When tetragonal GeZrTi2O8 (space group P422) (constrained to the HfZrTi2O8 lattice) is calculated with HSE, the computed direct gap E_g,dir is 1.653 eV. When PF4 (space group P1) is calculated with vdW-DF-C09, the computed direct gap E_g,dir is 5.915 eV. We ran TASK on rhombohedral Pb3CdS2Se2 (space group R3m) ((11-20)-plane biaxial strain: -2.25%) and found that its computed direct gap E_g,dir is 1.510 eV. We ran B3PW91 on orthorhombic HfNAt (space group Pmmn) and found that its computed direct gap E_g,dir is 2.270 eV. We ran HSE06+D3(BJ) on urea phase IV (CH4N2O) and found that its computed direct gap E_g,dir is 6.948 eV and its directionally averaged hole effective mass (harmonic mean) is 2.836 mₑ. We ran DD-r2SCANH on rhombohedral LuAlB2O6 (space group R-3) and found that its computed direct gap E_g,dir is 9.472 eV and its median optical transition energy E_med is 15.79 eV. We ran Hartree-Fock on CuAg2PCl6 (space group R3) and found that its computed direct gap E_g,dir is 10.69 eV. When tetragonal CdAs2 (space group I4122) ((110)-plane biaxial strain: +2%) is calculated with HSE, the computed direct gap E_g,dir is 1.433 eV, the median optical transition energy E_med is 3.775 eV, the ΔE vs. the undeformed cell is 5.813 meV/atom and the direction-averaged in-plane stress σ_ip (positive for tension) is 1.905 GPa. We ran GLLB-SC on monoclinic B2SbAs (space group Cm) (uniaxial strain ∥ [100]: +1%) and found that its computed direct gap E_g,dir is 0.867 eV. We ran B1WC on triclinic HgMg2Zn2STe4 (space group P1) and found that its computed direct gap E_g,dir is 1.884 eV. When ScSeCl (space group Pmmn) (on the lattice of ScSCl) is calculated with B1WC, the computed direct gap E_g,dir is 2.128 eV. We ran HSE on orthorhombic Ag2InF5 (space group Cmcm) ((010)-plane biaxial strain: -1%) and found that its computed direct gap E_g,dir is 3.039 eV. When cubic Rn (space group Im-3m) (under an applied pressure of 3 GPa) is calculated with B1WC, the computed direct gap E_g,dir is 5.590 eV. We ran QSGW on trigonal MgAl2GeO6 (space group P-3m1) and found that its computed direct gap E_g,dir is 4.022 eV. We ran HSE on TlSe-type InGaTe2 (space group I4/mcm) (+1% uniaxial strain along [100]) and found that its computed direct gap E_g,dir is 0.259 eV. When C6H12Cl2HgN4S3 (space group P-1) is calculated with HSE06+D3, the computed direct gap E_g,dir is 3.444 eV. When orthorhombic AuS2Cl (space group C2221) is calculated with PBEsol+D3, the computed direct gap E_g,dir is 1.324 eV. We ran HSE06+D3(BJ) on monoclinic Bi4Sb2S9 (space group Cm) and found that its computed direct gap E_g,dir is 1.075 eV. We ran HSE06+D3 on triclinic C7H3ClN2O2 (space group P-1) (uniaxial strain ∥ [010]: -1.6%) and found that its computed direct gap E_g,dir is 3.953 eV. When La6SbPO6 (space group Cm) is calculated with HSE, the computed direct gap E_g,dir is 1.371 eV. When monoclinic ordered GaI0.5Br0.5 (space group C2/m) ((001)-plane biaxial strain: -1.6%) is calculated with MS-B86bl, the computed direct gap E_g,dir is 0.923 eV. When triclinic CsH5P2O8 (space group P-1) ((100)-plane biaxial strain: +3%) is calculated with GW (G₀W₀@r2SCAN), the computed direct gap E_g,dir is 8.847 eV. When tetragonal Ba3Al2O6 (space group I4/mmm) is calculated with AM05, the computed direct gap E_g,dir is 1.548 eV. When triclinic C3H3N3S3 (space group P-1) (under an applied pressure of 2 GPa) is calculated with HSE12s, the computed direct gap E_g,dir is 2.940 eV. We ran GGA-PBEsol on cubic Be6CdHgSe8 (space group F-43m) (constrained to the Be6CdHgS8 lattice) and found that its computed direct gap E_g,dir is 2.005 eV. We ran r2SCANh on orthorhombic N (space group Immm) and found that its computed direct gap E_g,dir is 9.210 eV and its median optical transition energy E_med is 13.22 eV. As measured, N2 (Pa-3) has an optical gap of 8.5 eV (film, 6 K, VUV absorption). We ran LDA on CsBrCl2 (space group P63/mmc) and found that its computed direct gap E_g,dir is 2.483 eV. We ran GGA-PBEsol on rhombohedral Cs2InBiI6 (space group R3) ([1-100]–[0001] shear strain: +1.5%) (remark: doubtful: the cells may differ in a second way, such as a distortion that only some of them made, so their differences needn't come from the stated change) and found that its computed direct gap E_g,dir is 0.421 eV. We ran TPSS on orthorhombic ordered Zr0.75Ti0.25O2 (space group Pmm2) and found that its computed direct gap E_g,dir is 2.919 eV. When C20H10N2 (space group P-1) is calculated with HSE06+D3, the computed direct gap E_g,dir is 1.586 eV. When rhombohedral InSbS2 (space group R3m) ((0001)-plane biaxial strain: +1.5%) is calculated with LDA, the computed direct gap E_g,dir is 0.686 eV. We ran GGA-PBEsol on rhombohedral BaSrZr2O6 (space group R3m) (under an applied pressure of 5 GPa) and found that its computed direct gap E_g,dir is 3.339 eV.